First-principles data

SevenNet-l3i5 (machine-learned potential) gives half-Heusler YPdSb [F-43m] (-2.4% biaxial strain in the (001) plane) a volume of 23.6 Å³/atom.
DFT (PBEsol) predicts that TaNbWRu3 [Pm] has a volume of 15.2 Å³/atom.
r2SCAN+rVV10 gives TaIrCoAl [R3m] (-3% biaxial strain parallel to (110)) a volume of 13.7 Å³/atom.
PET-OMAD-S (machine-learned potential) predicts that InBiO4 [Cmmm] has a volume of 13.5 Å³/atom.
mBEEF gives TaNiTi₂ [P4/mmm] a volume of 15.2 Å³/atom.
MACE-MPA-0 (machine-learned potential) gives CaY2O4 [Cmcm] a volume of 14.5 Å³/atom.
HSE06 hybrid DFT predicts that Ca₂PdPt₃ [R3̄m] has a volume of 18.8 Å³/atom.
r2SCAN+rVV10 predicts that rock-salt PbTe [Fm-3m] (+2.4% uniaxial strain along [111]) has a volume of 34.6 Å³/atom. In experiments on unstrained PbTe (Fm-3m), the volume is 33.36 Å³/atom (120 K, diffraction).
PET-OMat-S+D3(BJ) (machine-learned potential) gives Ca₃SeO₆ [R3̄] a volume of 12.3 Å³/atom.
SOGGA gives AlInGaAsP₂ [C222₁] a volume of 22.4 Å³/atom.
vdW-DF3-opt1 gives CaPtAl [P6̄2m] a volume of 19.3 Å³/atom. Experiment gives CaPtAl (Pnma) a volume of 19.82 Å³/atom (293 K, diffraction).
r2SCAN meta-GGA predicts that BaLaNi2Bi2 [P-3m1] has a volume of 27.4 Å³/atom.